Q: What does HSE06 give for IrPtAl2 [Cmmm]?
A: The volume is 14 Å³/atom.

Task: estimate the PBEsol result for CaV2O6 [C2/m].
Answer: volume 15 Å³/atom

Task: estimate the r²SCAN+D3(BJ) result for PbBrI [R-3m].
Answer: volume 39 Å³/atom

Task: estimate the r²SCAN result for ScAlTa2O8 [Imm2].
Answer: volume 11 Å³/atom

Q: What does HSE06 give for BaMn2SbAs [I4mm] (remark: not the ground state; doubtful: it relaxed to a cell whose proportions differ from the given one's by over 8%)?
A: The volume is 27 Å³/atom.

Q: What does HSE06 give for Cu2SnGeP4 [I-4]?
A: The volume is 20 Å³/atom.

Task: estimate the MACE-MPA-0 (machine-learned potential) result for CaCoOS [Cmc21].
Answer: volume 17 Å³/atom

Task: estimate the r²SCAN result for Nb3Ru [Fm-3m].
Answer: volume 17 Å³/atom

Task: estimate the r²SCAN result for Cu3TaS2Te2 [Cmm2].
Answer: volume 24 Å³/atom

Q: What does LDA give for ordered AgBTe0.5SSe0.5 [C2]?
A: The volume is 18 Å³/atom.

Task: estimate the LDA result for ordered Mg0.5Zn0.5O [P4/nmm].
Answer: volume 9 Å³/atom

Task: estimate the LDA result for K3TlF4 [Pm-3m].
Answer: volume 18 Å³/atom

Task: estimate the r²SCAN result for Ga5N2As2Sb [R3m].
Answer: volume 19 Å³/atom

Task: estimate the PET-MAD-S 1.6 (machine-learned potential) result for MgHf2C [P63/mmc].
Answer: volume 18 Å³/atom

Q: What does PET-OMAD-S (machine-learned potential) give for hexagonal molybdenum monophosphide?
A: The volume is 14 Å³/atom.
When it is measured, the volume is 14.35 Å³/atom (diffraction).

Q: What does MS-B86bl give for TiSi3C4 [P3m1] (+0.8% uniaxial strain along [0001])?
A: The volume is 11 Å³/atom.